| Compound | Space group | Case | Functional | Remark | Result | experiment |
|---|---|---|---|---|---|---|
| tetragonal barium titanate | - | -1.2% strain applied along the [110] axis | DFT (PBEsol) | - | mean transverse strain 0.437 % | - |
| InGaPAs | Pm | - | r2SCAN meta-GGA | doubtful: it includes the strain energy of another functional's geometry | formation energy -0.40 eV per atom | - |
| monoclinic CoCs₂O₆Se₂ | #12 | - | r2SCAN meta-GGA | - | magnetic moment 0.00 μB per atom | - |
| Na2NbSbO6 | R-3 | R-3 order with 0% unlike pairs | DFT (PBE) | - | volume 13.4 Å³ per atom | - |
| cubic intermetallic Gd₁₂Co₆Pb | #204 | - | PBE+U | - | volume 25.1 Å³ per atom | - |
| monoclinic intermetallic KEuAu₂Al₂ | #8 | - | PBEsol+U | - | largest spin moment on one atom 6.751 μB | - |
| trigonal BiS₂Sb | #156 | - | PBE+D3 | doubtful: it includes the strain energy of another functional's geometry | formation energy -0.28 eV per atom | - |
| orthorhombic niobium zirconium molybdenum silicide NbZrMo₂Si₈ | #38 | - | r2SCAN meta-GGA | - | formation energy -0.29 eV per atom | - |
| monoclinic indium aluminum oxide InAlO₃ | #12 | +4.5% strain applied along the [001] axis | DFT (PBEsol) | - | volume 12.0 Å³ per atom | - |
| monoclinic bismuth iron tantalum oxide BiFeTa₂O₈ | #8 | +2% uniaxial deformation along [010], cell otherwise fixed | DFT (PBEsol) | - | mean distance to the nearest neighbour 1.994 Å; shortest distance from O to its first shell of neighbours 1.909 Å; longest distance from O to its first shell of neighbours 2.447 Å | - |
| Ru2Co2PtAl5 | P4mm | +2.4% uniaxial strain along [001] | DFT (PBE) | - | mean transverse strain -0.722 % | - |
| CuPt-ordered AsIn₂P | #160 | - | DFT (PBEsol) | doubtful | elastic constant C44 25.07 GPa; Poisson's ratio (Hill average) 0.294; Vickers hardness (empirical estimate) 4.275 GPa; longitudinal speed of sound in a polycrystal 4.320 km/s; transverse speed of sound in a polycrystal 2.334 km/s; elastic Debye temperature 259.1 K | - |
| Pd (palladium) | - | - | GFN1-xTB (tight binding) | - | energy relative to the hcp structure -12.71 meV/atom | - |
| tetragonal F₂Na₄Se₂Sr | #123 | - | PBE+D3(BJ) | - | lattice constant a 4.357 Å; lattice constant c 12.82 Å; density 2.562 g/cm³; mean distance to the nearest neighbour 2.516 Å | - |
| body-centered tetragonal indium | - | - | DFT (PBE) | - | volume 27.3 Å³ per atom | volume = 26.14 Å³/atom (diffraction) |
| monoclinic titanium vanadium oxide TiVO₄ | #7 | - | DFT (PBEsol) | - | volume 10.1 Å³ per atom | - |